- ordered Al$_{0.5}$Ga$_{0.5}$N (space group #166): DFT (LDA) calculated bandgap 2.35 eV
- W2Nb (space group I4/mmm): PBE+SOC calculated bandgap 0.00 eV
- LaNi$_{2}$P$_{2}$ (space group #139), on the lattice of CaNi2P2: DFT (LDA) calculated bandgap 0.00 eV; vs expt.: unstrained LaNi2P2 (I4/mmm): band gap = 0 eV (a metal, no gap)
- hexagonal-diamond Ge (space group #194), at 1.5 GPa: WC calculated bandgap 0.00 eV
- CaBr$_{2}$ (space group #225): r2SCANh calculated bandgap 5.01 eV
- zinc blende BP, +2.4% biaxial strain in the (001) plane: DFT (LDA) calculated bandgap 0.70 eV; vs expt.: unstrained BP (F-43m): band gap = 2.0 eV (298 K)
- cubic Li$_{3}$Sb, +1.6% uniaxial strain along [110]: GW (G0W0@PBE) calculated bandgap 1.30 eV; vs expt.: unstrained Li3Sb (β, Fm-3m): band gap = 1.25 eV
- Ba2CuO2Cl (space group R-3m), +1.5% uniaxial strain along [0001]: rVV10 calculated bandgap 2.29 eV